Formula, Symmetry, Case, measured, Theory, Result
TiAl (titanium aluminide), P-6m2, -, -, DFT (PBEsol), lowest ω_opt(Γ) (< 0 if imaginary) 178.8 1/cm
NbTi3Si4, Pmmm, -, -, PET-OMAD-S (machine-learned potential), lowest ω_opt(Γ) (< 0 if imaginary) -34.68 1/cm
SnC7, R3, -, -, DFT (PBE), lowest ω_opt(Γ) (< 0 if imaginary) -236.8 1/cm
2H-tungsten diselenide, P6_3/mmc, -, -, PBE+D3(BJ), lowest ω_opt(Γ) (< 0 if imaginary) 26.55 1/cm; average high-frequency dielectric constant 13.09
tetragonal lead titanate, P4mm, P = 16 GPa, "PbTiO3 (P4mm) at ambient pressure: electronic permittivity = 6.25, refractive index = 2.668 (ceramic, at 633 nm, 300 K, ellipsometry)", DFT (PBE), lowest ω_opt(Γ) (< 0 if imaginary) 20.97 1/cm; average high-frequency dielectric constant 8.076; mean long-wavelength refractive index 2.842
Zn2SSe, P3m1, +0.75% uniaxial strain along [11-20], -, PET-OMat-S (machine-learned potential), lowest ω_opt(Γ) (< 0 if imaginary) 62.24 1/cm
MnBr2 (manganese(II) bromide), -, "freestanding sheet, cell parameters taken from MnCl2", -, r2SCAN meta-GGA, lowest ω_opt(Γ) (< 0 if imaginary) 87.44 1/cm
beta-cristobalite silica, I-42d, P = 5 GPa, "SiO2 (amorphous) at ambient pressure: electronic permittivity = 2.13 (293 K, square of refractive index)", DFT (PBE), lowest ω_opt(Γ) (< 0 if imaginary) 189.3 1/cm; average high-frequency dielectric constant 2.407